Computed values

PBE+D3(BJ) run on HfTe2 (P-3m1, trigonal), under an applied pressure of 4 GPa finished: calculated Eg = 0.00 eV
PBEsol run on YTaO4 (P-4m2) finished: lowest optical phonon frequency at Γ (imaginary shown as negative) = -163.2 cm⁻¹, ε∞ (isotropic average) = 5.922, long-wavelength refractive index n∞ averaged over polarisation directions = 2.433, optical anisotropy Δn (ne − no) = -0.262
PBEsol+D3(BJ) run on In2GeSiO7 (Cm, monoclinic) (remark: doubtful) finished: direction-averaged hole mass mh (harmonic mean) = 1.622 m₀
r²SCAN run on Ni3Cu3Sn2 (R3m, rhombohedral), under an applied pressure of 6 GPa finished: atomic volume = 12.8 A^3/atom
r²SCAN run on YP (Fm-3m, cubic) finished: bulk modulus = 90 GPa
MACE-MPA-0 (machine-learned potential) run on Sr4ScNbSe8 (C2/m, monoclinic) finished: isotropic shear modulus μ (Hill approximation) = 18.29 GPa, VRH Young's modulus = 48.47 GPa
PBE run on LuNi5 (P6/mmm), +2.25% shear strain between [0001] and [11-20] finished: electronic density of states near the Fermi level (within about 0.2 eV) = 1.023 states/eV per atom, spin polarization near the Fermi level = -33.05 %, maximum site-projected spin moment = 0.371 μ_B, strain energy per atom = 1.501 meV/atom, shear component of the stress tensor = 1.597 GPa
PBEsol run on La4FeRu3Si4 (I-42m, tetragonal), cell parameters taken from La4Mn3FeSi4 (remark: doubtful) finished: electronic density of states near the Fermi level (within about 0.4 eV) = 0.739 states/eV per atom
HSE06 run on ordered In0.5Ga0.5S, 2D form, cell parameters taken from InGaSe2 finished: E_vac − E_VBM = 6.58 eV
PBE run on fcc Pd finished: electronic density of states near the Fermi level (within about 0.2 eV) = 2.166 states/eV per atom, mean Fermi velocity ⟨vF⟩ = 2.846 10⁵ m/s, isotropic shear modulus μ (Hill approximation) = 46.80 GPa, VRH Young's modulus = 128.3 GPa, C11 = 199.9 GPa, C12 = 149.3 GPa [measured: shear modulus 44 GPa (ultrasonic pulse-echo overlap), Young's modulus 112 GPa, C11 224 GPa (fcc), C12 176.1 GPa (fcc, 0 K)]
PBE run on SiZr2GeO8 (P-4m2, tetragonal) (remark: doubtful: it includes the strain energy of another functional's geometry) finished: formation energy per atom = -2.35 eV atom⁻¹
SevenNet-0 (machine-learned potential) run on TlAlPAs (P3m1, trigonal) finished: C44 = 14.25 GPa, isotropic Poisson ratio (VRH) = 0.352, longitudinal wave velocity of the polycrystalline aggregate = 3.976 km s⁻¹, vt (polycrystal) = 1.899 km s⁻¹, elastic Debye temperature θD = 213.9 K